First-principles data

Hf$_5$Se$_9$Te [P3m1, No. 156], (0001)-plane biaxial strain: +2% by r2SCAN+D3(BJ) → ε$_⊥$ (normal to the (0001) plane) -0.944 %
Ge$_7$Si$_6$C$_3$ [R3m, No. 160], pressurized to 12 GPa by PBEsol → electronic DOS in a window of about ±0.4 eV centered on the Fermi energy 0.179 states/eV per atom
C$_3$H$_5$N$_5$ [P2$_1$/c, No. 14] by rVV10 → computed band gap 3.41 eV
MnMgRb$_2$F$_6$ [P4/mmm, No. 123], (001) biaxial strain, ε$_∥$ = +1.5%, ε$_⊥$ = 0 by DSH (remark: not the ground state) → max. atomic spin moment m$_s$ 4.727 μB
RbNa2Li3P2 [R-3m] by PBEsol → volume per atom 22.9 Å3/atom
FeIr3 [P63/mmc] by OFR2 (remark: not the ground state) → volume per atom 13.6 Å3/atom
HfW2N [P4/nmm] by r2SCAN → C33 504.0 GPa, C44 127.3 GPa, polycrystalline Poisson's ratio ν (Hill average) 0.289, aggregate compressional wave velocity V$_P$ 5.342 km s⁻¹, S-wave velocity of the polycrystalline material 2.909 km s⁻¹, Debye temperature (elastic) 401.9 K
In$_3$Cu$_4$Ni$_4$Au [P3m1, No. 156], pressurized to 3 GPa by LDA → computed band gap 0.00 eV
Pb$_2$Ta [Fddd, No. 70] by r2SCAN → longest Pb bond length in the first coordination shell 3.749 angstrom
Re3Se2Te4 [P-6m2] by HSE06 → computed band gap 0.00 eV
AlKSiO$_4$ [I$\bar{4}$, No. 82] by r2SCAN → volume per atom 15.4 Å3/atom [measured: AlKSiO4 (P63): volume = 14.32 Å³/atom (diffraction)]
Mn2Sn [P-62m] by MACE-MPA-0 (machine-learned potential) → Voigt–Reuss–Hill shear modulus 33.84 GPa, Young's modulus (Voigt–Reuss–Hill average) 89.46 GPa, C11 137.5 GPa, C12 79.09 GPa, C13 54.26 GPa, C33 113.4 GPa